Calculations on the (311) surface plane of Sc2OsRh in Fm-3m with GGA-PBEsol yield a surface energy of 2.38 J/m2.
With r²SCANh, we obtain for gallium nitride a computed lowest direct bandgap of 3.13 eV, a computed band gap with SOC of 3.12 eV, a mass per unit volume of 6.16 g/cm³ and a formation energy with respect to competing phases of -668 meV/atom. Measurements on it find a band gap of 3.5 eV (hexagonal, 0 K), a band gap of 3.4 eV (wurtzite, optical) and a density of 6.1 g/cm³ (hexagonal, 293 K).
With r²SCAN+rVV10, we obtain for platinum pernitride in Pa-3 an E_form of 0.27 eV atom⁻¹.
With r²SCAN, we obtain for Ca7TiN6 in Ibam a net magnetization of 0.00 μB/atom.